Formula & Space group & System & Method & Remark & Result & experimental value \\
\hline
Ni$_{6}$AgSb & P$\bar{6}$m2 & - & DFT (r2SCAN) & - & volume 12.4 Å³ per atom & - \\
ZrPdSi & F-43m & - & PET-OMAD-S (machine-learned potential) & - & volume 18.3 Å³ per atom & - \\
SnCd$_{4}$Se$_{4}$Te & R3m & lattice fixed to that of SnGe$_{4}$Se$_{4}$Te & rVV10 & without LO-TO splitting & highest zone-center phonon frequency 147 cm⁻¹ & - \\
CdHOBr & P6$_{3}$mc & - & DFT (r2SCAN) & - & lowest optical phonon at the zone centre (negative if imaginary) 31.29 cm⁻¹; mean electronic relative permittivity 3.784; long-wavelength refractive index (mean over directions) 1.945; birefringence (extraordinary less ordinary index) -0.076 & - \\
ordered Mg$_{0.5}$Zn$_{0.5}$PbBr$_{4}$ & C2/m & uniaxial [010] strain of -1.5% & r²SCAN+D3(BJ) & without LO-TO splitting & highest zone-center phonon frequency 228 cm⁻¹ & - \\
Zr$_{2}$AuZn & Pmmm & - & PET-OMat-S (machine-learned potential) & - & lowest optical phonon at the zone centre (negative if imaginary) 93.27 cm⁻¹ & - \\
ordered Fr$_{3}$SeI$_{0.5}$Br$_{0.5}$ & P$\bar{6}$m2 & - & DD-r²SCANH & - & calculated band gap 3.28 eV & - \\
ordered LiMg$_{0.5}$Cd$_{0.5}$Sb & P$\bar{4}$m2 & - & DFT (PBEsol) & - & volume 24.1 Å³ per atom & - \\
vacancy-ordered double perovskite Cs$_{2}$TeBr$_{6}$ & - & - & DFT (PBEsol) & - & calculated band gap 1.91 eV & optical gap 1.9 eV (powder, absorption edge) \\
LiCu3TiTe4 & P-43m & - & HSEsol+SOC & - & Poisson's ratio (Hill average) 0.331; longitudinal speed of sound in a polycrystal 3.306 km/s; transverse speed of sound in a polycrystal 1.661 km/s; elastic Debye temperature 191.1 K & - \\
Nb$_{2}$AlC & R$\bar{3}$m & -1.5% isotropic strain within the (0001) plane & rMS-RPBEl & - & density of states within about 0.2 eV of the Fermi level 0.612 states/eV per atom; mean Fermi velocity 3.900 10⁵ m/s & - \\
ScCu$_{4}$Zn & F$\bar{4}$3m & - & DFT (PBEsol) & - & density of states within about 0.2 eV of the Fermi level 0.511 states/eV per atom & - \\